{"compound": "Ca₂Ga₂O₅", "space_group": "Ima2, no. 46", "method": "QSGW with the vertex", "quasiparticle band gap from QSGW including vertex corrections [eV]": 6.02, "lowest direct QP bandgap (QSGW incl. vertex correction) [eV]": 6.02}
{"compound": "SiAs (silicon arsenide)", "space_group": "R3m, no. 160", "method": "QSGW with the vertex", "quasiparticle band gap from QSGW including vertex corrections [eV]": 1.17, "lowest direct QP bandgap (QSGW incl. vertex correction) [eV]": 2.60, "experimental value": "SiAs (C2/m): band gap 1.45 eV (powder, diffuse reflectance)"}
{"compound": "InAsSe₃", "space_group": "P3m1, no. 156", "method": "QSGW with the vertex", "quasiparticle band gap from QSGW including vertex corrections [eV]": 0.99, "lowest direct QP bandgap (QSGW incl. vertex correction) [eV]": 1.26}
{"compound": "Li₆MoO₆", "space_group": "R3̄, no. 148", "method": "QSGW with the vertex", "quasiparticle band gap from QSGW including vertex corrections [eV]": 5.50, "lowest direct QP bandgap (QSGW incl. vertex correction) [eV]": 5.58}
{"compound": "LaSbS3", "space_group": "P21/c", "method": "QSGW with the vertex", "quasiparticle band gap from QSGW including vertex corrections [eV]": 2.52, "lowest direct QP bandgap (QSGW incl. vertex correction) [eV]": 2.55}
{"compound": "Hg₃V₂O₆", "space_group": "P1̄, no. 2", "method": "QSGW with the vertex", "quasiparticle band gap from QSGW including vertex corrections [eV]": 2.35, "lowest direct QP bandgap (QSGW incl. vertex correction) [eV]": 2.84}
{"compound": "ordered BeSe₀.₅S₀.₅", "space_group": "Pmn2₁, no. 31", "method": "QSGW with the vertex", "quasiparticle band gap from QSGW including vertex corrections [eV]": 4.36, "lowest direct QP bandgap (QSGW incl. vertex correction) [eV]": 4.39}
{"compound": "cubic BAs", "space_group": "F-43m", "method": "QSGW with the vertex", "quasiparticle band gap from QSGW including vertex corrections [eV]": 2.13, "lowest direct QP bandgap (QSGW incl. vertex correction) [eV]": 4.37, "experimental value": "band gap 1.83 eV (zincblende, single crystal, UV-Vis transmission), smallest direct gap 4.12 eV (zinc blende, 300 K, spectroscopic ellipsometry)"}
{"compound": "As₂Se₂S", "space_group": "R3̄m, no. 166", "method": "QSGW with the vertex", "quasiparticle band gap from QSGW including vertex corrections [eV]": 0.85, "lowest direct QP bandgap (QSGW incl. vertex correction) [eV]": 0.85, "experimental value": "As2Se2S (amorphous): optical gap 1.62 eV (298 K, glass; edge at 15% transmission, 0.178 cm thick (absorption about 8 cm-1), optical transmission)"}
{"compound": "ZnBeSe₂", "space_group": "I4̄2d, no. 122", "method": "QSGW with the vertex", "quasiparticle band gap from QSGW including vertex corrections [eV]": 4.32, "lowest direct QP bandgap (QSGW incl. vertex correction) [eV]": 4.32}
{"compound": "fluorite-type strontium bromide", "method": "QSGW with the vertex", "quasiparticle band gap from QSGW including vertex corrections [eV]": 6.99, "lowest direct QP bandgap (QSGW incl. vertex correction) [eV]": 7.48}
{"compound": "2H epsilon-gallium selenide", "method": "QSGW with the vertex", "quasiparticle band gap from QSGW including vertex corrections [eV]": 2.17, "lowest direct QP bandgap (QSGW incl. vertex correction) [eV]": 2.19, "experimental value": "band gap 2.03 eV (300 K, quoted from Bube 1960), smallest direct gap 2.03 eV (ε, single crystal, optical absorption)"}